First-principles data

[r²SCAN] Be5Hg3S7Se (P3m1), +1.6% isotropic strain within the (10-10) plane: strain energy = 4.504 meV atom⁻¹, avg. in-plane stress (+ = tension) = 2.451 GPa
[WC] Zr2O (P-3m1): formation energy per atom = -1.86 eV per atom
[rMS-RPBEl] TiHfGe (P4/nmm), +1% isotropic strain within the (110) plane: cell volume per atom = 17.9 Å³ per atom
[HSE] GaNiCoTa (F-43m) (remark: doubtful: a missing or small moment may come from starting with too little spin, or none): cell volume per atom = 12.8 Å³ per atom
[AM05] In2Zn (Fm-3m): mean density of states in a window of roughly ±0.2 eV centred on EF = 0.360 states/eV per atom
[PET-OMat-S (machine-learned potential)] CsNaOsO4 (I-4), +2% uniaxial strain along [001]: cell volume per atom = 24.8 Å³ per atom
[HSE] zinc silicon diphosphide (Pna21): calculated density = 3.382 g/cm³, ⟨dNN⟩ = 2.273 Å, unit-cell edge length a = 6.468 Å, lattice parameter b = 7.599 Å, c-axis lattice parameter = 6.211 Å, mean distance d_avg of the 2 nearest atoms from the P site = 2.249 Å; vs expt.: ZnSiP2 (I-42d): density = 3.39 g/cm³ (X-ray)
[GGA-PBEsol] RuKCs2C6N6 (Fm-3m): theoretical bandgap energy = 0.00 eV
[PBEsol+DMFT] Co6BSnPb (F-43m): highest long-lived on-site d-electron moment in the paramagnetic (PM) phase = 0.363 Bohr magnetons, largest instantaneous d-electron local moment = 1.447 Bohr magnetons, quasiparticle mass enhancement factor m*/mb = 1.713
[PET-OMat-S (machine-learned potential)] ReLaK2N4 (I-4) (remark: doubtful: it relaxed to a cell whose proportions differ from the given one's by over 8%; without LO-TO splitting): maximum zone-center phonon frequency (no LO-TO splitting) = 943 cm^-1
[r²SCAN] AlIn6As6P (R3m), -1% isotropic strain within the (0001) plane: cell volume per atom = 26.9 Å³ per atom
[HSE] Sn2CdMg3S6 (P4mm): theoretical bandgap energy = 0.45 eV
[HSE12s] SnInHf4 (Cmmm): mean density of states in a window of roughly ±0.2 eV centred on EF = 0.393 states/eV per atom
[PBEsol+D3(BJ)] CuSrSF (P4/nmm) (remark: doubtful): hole eff. mass (directional harmonic avg.) = 0.832 m0
[SevenNet-0 (machine-learned potential)] Ca2Cs2AsSb (P4mm) (remark: doubtful: it relaxed to a cell whose proportions differ from the given one's by over 8%; without LO-TO splitting): maximum zone-center phonon frequency (no LO-TO splitting) = 168 cm^-1
[TASK] hexagonal SrNiO3 (P63/mmc), at 3 GPa: electron effective mass = 1.57 m0
[HSE] LuWN3 (C2/m): cell volume per atom = 13.9 Å³ per atom
[r²SCAN] La3B2C2N2 (C2/m), +0.5% isotropic strain within the (100) plane: mean density of states in a window of roughly ±0.2 eV centred on EF = 0.226 states/eV per atom, strain energy = 0.405 meV atom⁻¹, avg. in-plane stress (+ = tension) = 0.944 GPa
[r²SCAN] SnGe2Pb2 (Imm2): mean density of states in a window of roughly ±0.2 eV centred on EF = 0.168 states/eV per atom
[MACE-MPA-0 (machine-learned potential)] GaIn4Sb2As3 (Cm), +0.5% isotropic strain within the (100) plane: cell volume per atom = 31.1 Å³ per atom
[AM05] Pb4MgSSe4 (I4/m): theoretical bandgap energy = 0.83 eV
[r²SCAN-L] SrB2O4 (Cccm): photon energy at which the absorption coefficient reaches 10 μm⁻¹ = 8.207 eV, reflectivity R(λ = 589 nm) = 6.844 %, n(589 nm) = 1.709, extinction coefficient k at 589 nm = 0.000, n(193 nm) = 1.891, extinction coefficient k at 193 nm = 0.045; vs expt.: SrB2O4 (Pbcn): refractive index = 1.65 (powder, at 589 nm, middle principal value, grain immersion)
[PET-OMat-S (machine-learned potential)] Ca2In (Pnma): formation energy per atom = -0.37 eV per atom
[PET-OMAD-S (machine-learned potential)] Cd5Mg2S5Se2 (R3m): Hill shear modulus = 36.92 GPa, Hill-averaged Young's modulus = 94.67 GPa, c11 = 119.6 GPa, c12 = 46.15 GPa, c13 = 50.47 GPa, c33 = 118.2 GPa
[SevenNet-l3i5 (machine-learned potential)] Al3TiTa4 (Fmmm): minimum optical phonon frequency ω_min at the Γ point (imaginary modes negative) = 47.75 cm^-1
[r²SCAN] Ta3V2TiGe3 (Amm2), sheared by +6.75% between the [001] and [100] axes: total magnetic moment per atom = 0.35 μB/atom
[PBEsol+U+SOC] ZrLa2O2 (I4/mmm): mean density of states in a window of roughly ±0.2 eV centred on EF = 1.564 states/eV per atom
[GGA-PBEsol] dirubidium oxide (Pnma), using the K2O cell parameters: ⟨dNN⟩ = 2.673 Å, d_avg (Rb site to first-shell neighbours) = 2.747 Å
[MACE-MPA-0 (machine-learned potential)] Ni2Co3Nb (P4/mmm): formation energy per atom = 0.09 eV per atom
[LDA] PdTeBr (C2/m): theoretical bandgap energy = 0.22 eV
[GGA-PBEsol] CdSr2H6 (I4/mmm): cell volume per atom = 12.3 Å³ per atom
[r²SCAN] SrMg2Hg6 (Immm): cell volume per atom = 24.9 Å³ per atom